Simulation summary

Sc₆CuTeSe (P6̄2m) by DFT-PBEsol -> volume per atom 20.2 Å³ per atom
silver copper sulfide (Cmcm), (001) biaxial strain, ε = -2% by DFT-r2SCAN -> volume per atom 17.9 Å³ per atom [experiment: unstrained AgCuS (Cmcm): volume = 18.00 Å³/atom (diffraction)]
TaW2Mo3 (I4/mmm) by DFT-HSE06 -> volume per atom 15.9 Å³ per atom
MgAg₂GeSe₄ (Ama2) by MACE-MPA-0 (machine-learned potential) -> volume per atom 27.0 Å³ per atom
Sr2Pt2SiGe5 (Amm2) by DFT-r2SCAN -> volume per atom 20.2 Å³ per atom
Na3Ba3As2Bi (P-62m), at 3 GPa by MACE-MPA-0+D3(BJ) (machine-learned potential) -> volume per atom 28.5 Å³ per atom
ZrMnPd₆ (P4/mmm) by DFT-r2SCAN -> volume per atom 15.5 Å³ per atom
antiperovskite Ba₃SnO (Pm3̄m), (001) biaxial strain, ε = +3% by DFT-r2SCAN -> volume per atom 34.1 Å³ per atom [experiment: unstrained Ba3SnO (Pm-3m): volume = 32.34 Å³/atom (diffraction)]
MnFeSi (Cm) by SevenNet-l3i5 (machine-learned potential) -> volume per atom 10.9 Å³ per atom
GeBi₂Se₄ (I4̄m2) by DFT-PBEsol -> volume per atom 26.9 Å³ per atom
CoRh₆Pt (P4/mmm) by DFT-PBEsol -> volume per atom 13.4 Å³ per atom
La₂Pd₂Tl (P4/mbm), at 1.5 GPa by DFT-r2SCAN -> volume per atom 24.6 Å³ per atom
NiAu₂CuSn₄ (C2/m) by DFT-r2SCAN -> volume per atom 20.1 Å³ per atom
CsRbVF₂Br₄ (I4̄m2) by DFT-PBEsol -> volume per atom 30.5 Å³ per atom
Cr₃Au (Cmmm) by DFT-HSE06 (remark: not the ground state; doubtful) -> volume per atom 12.9 Å³ per atom
YbPd₂ (Fd3̄m) by DFT-r2SCAN (remark: doubtful: two programs disagree under PBEsol) -> volume per atom 18.1 Å³ per atom
CrCu₃ (I4/mmm) by DFT-r2SCAN -> volume per atom 12.4 Å³ per atom
Y₃ScO₆ (R3̄) by PET-OMAD-S (machine-learned potential) -> volume per atom 13.8 Å³ per atom
Rh2CuAl4 (I4/mmm) by PET-OMat-S (machine-learned potential) -> volume per atom 14.6 Å³ per atom
BaMgBiF (P4/nmm) by PET-MAD-S 1.6 (machine-learned potential) -> volume per atom 27.0 Å³ per atom
Tl3AsSe3 (R3m), +1.5% uniaxial strain along [1-100] by DFT-PBEsol -> volume per atom 27.9 Å³ per atom [experiment: unstrained Tl3AsSe3 (R3m): volume = 28.50 Å³/atom (diffraction)]
WMo₃S₆Se₂ (Imm2), at 1 GPa by rev-vdW-DF2 -> volume per atom 18.2 Å³ per atom
NbPt₂Ni (I4/mmm) by rev-vdW-DF2 -> volume per atom 14.7 Å³ per atom
MoPt₅ (P6̄2m) by DFT-PBEsol -> volume per atom 15.0 Å³ per atom
Cu₂ZnGeTe₃Se (Amm2), Cm ordering, 42% unlike pairs by DFT-r2SCAN -> volume per atom 25.8 Å³ per atom
NbCo₂Al₃ (P4/mmm) by DFT-PBEsol -> volume per atom 12.9 Å³ per atom
BaRh₂Sn (R3̄m) by MACE-MPA-0 (machine-learned potential) -> volume per atom 26.0 Å³ per atom
Na₃Ba₃Sb₂Bi (P6̄2m) by DFT-r2SCAN -> volume per atom 36.2 Å³ per atom
BaCaLi₂Bi₄ (Imma) by DFT-r2SCAN -> volume per atom 30.6 Å³ per atom
cubic cesium lead bromide, -0.5% [110] uniaxial strain by DFT-PBEsol -> volume per atom 40.6 Å³ per atom [experiment: unstrained CsPbBr3 (Pm-3m): volume = 40.45 Å³/atom (diffraction)]
Sr₃Ca₃Pb₁₀ (C2) by HSE12s -> volume per atom 32.5 Å³ per atom
In₄AsSb₃ (Pmm2) by DFT-r2SCAN -> volume per atom 33.5 Å³ per atom